Computed values

When C in Fd-3m is calculated with GFN1-xTB (tight binding), the mean atomic volume is 6 A^3/atom. Experiment gives it a volume of 5.67 Å³/atom (diffraction).
We ran PET-OMat-S+D3(BJ) (machine-learned potential) on W2MoS5Se in No. 8 and found that its mean atomic volume is 18 A^3/atom.
We ran MACE-MPA-0 (machine-learned potential) on RbO in Immm and found that its mean atomic volume is 23 A^3/atom.
When Ta2W4CN5 in No. 8 is calculated with PET-OMat-S (machine-learned potential), the mean atomic volume is 11 A^3/atom.
We ran MACE-MPA-0 (machine-learned potential) on BaCO3 in No. 12 and found that its mean atomic volume is 16 A^3/atom. Experiment gives BaCO3 (Pnma) a volume of 15.23 Å³/atom (diffraction).
When Hf2Zr2TaNbN6 in Amm2 is calculated with DFT-r2SCAN, the mean atomic volume is 11 A^3/atom.
We ran BLYP on CuAlTi2O6 in No. 146 and found that its mean atomic volume is 10 A^3/atom.
When PbSn3O4 in No. 25 is calculated with PET-OMAD-S+D3(BJ) (machine-learned potential), the mean atomic volume is 17 A^3/atom.
When Fe3Co2Pt in No. 123 is calculated with DFT-PBE, the mean atomic volume is 12 A^3/atom.
We ran PET-OMAD-S+D3(BJ) (machine-learned potential) on Sb2Te3 in No. 62 and found that its mean atomic volume is 29 A^3/atom. Experimentally, Sb2Te3 (R-3m) has a volume of 31.97 Å³/atom (302 K, diffraction).
When hexagonal close-packed Ru is calculated with AM05, the mean atomic volume is 13 A^3/atom. Measurements on it find a volume of 13.55 Å³/atom (diffraction).
We ran DFT-PBE on ordered Ga1.5Al1.5Sb1.5As0.5Bi in No. 8 and found that its mean atomic volume is 30 A^3/atom.
We ran DFT-PBE on hcp Cu in P63/mmc and found that its mean atomic volume is 12 A^3/atom. In the lab, Cu (Fm-3m) shows a volume of 11.83 Å³/atom (diffraction).
We ran DFT-PBEsol on ordered NaAl0.5Ga0.5F4 in No. 38 and found that its mean atomic volume is 13 A^3/atom.
We ran PBE+D3(BJ) on K2Na3CuSb2 in No. 160 and found that its mean atomic volume is 28 A^3/atom.
When ordered Hg0.5Zn0.5Se in No. 186 is calculated with DFT-PBE, the mean atomic volume is 27 A^3/atom.
We ran MACE-MPA-0 (machine-learned potential) on Hf2CuAl3 in No. 8 and found that its mean atomic volume is 17 A^3/atom.
We ran DFT-PBEsol on Pd6Si2Ge in P-6 and found that its mean atomic volume is 14 A^3/atom.
When PbSiGe2 in No. 115 is calculated with DFT-PBEsol, the mean atomic volume is 26 A^3/atom.
We ran DFT-PBE on YSc3Al2N6 in No. 6 and found that its mean atomic volume is 12 A^3/atom.
When WTeMo2O12 in No. 75 is calculated with DFT-PBEsol, the mean atomic volume is 13 A^3/atom.
When polar orthorhombic ZrO2 is calculated with DFT-PBEsol, the mean atomic volume is 11 A^3/atom. Measurements on it find a volume of 11.28 Å³/atom (diffraction).
When WMo2 in No. 139 is calculated with PET-OMAD-S (machine-learned potential), the mean atomic volume is 15 A^3/atom.
When ordered Sn0.5Ge0.5 in No. 119 is calculated with DFT-r2SCAN, the mean atomic volume is 29 A^3/atom.
We ran DFT-r2SCAN on ordered Ga0.5Al0.5P in No. 115 and found that its mean atomic volume is 20 A^3/atom.
We ran rigid-ion Morse (force field) on SiO2 in No. 20 and found that its mean atomic volume is 15 A^3/atom. Experimentally, it has a volume of 15.08 Å³/atom (diffraction).
When cubic Rb3Bi is calculated with PBE+D3, the mean atomic volume is 46 A^3/atom.
When Zn3CdSe4 in I-42m is calculated with MACE-MPA-0+D3(BJ) (machine-learned potential), the mean atomic volume is 24 A^3/atom.
We ran DFT-PBE on zinc blende GaP and found that its mean atomic volume is 21 A^3/atom. As measured, it has a volume of 20.24 Å³/atom (diffraction).
We ran PET-OMat-S (machine-learned potential) on Ti4CN3 in No. 166 and found that its mean atomic volume is 10 A^3/atom.
When MoSeTe in R3m is calculated with MACE-MPA-0+D3(BJ) (machine-learned potential), the mean atomic volume is 22 A^3/atom.
We ran PET-OMat-S (machine-learned potential) on ordered LiZnAs0.5P0.5 in No. 115 and found that its mean atomic volume is 17 A^3/atom.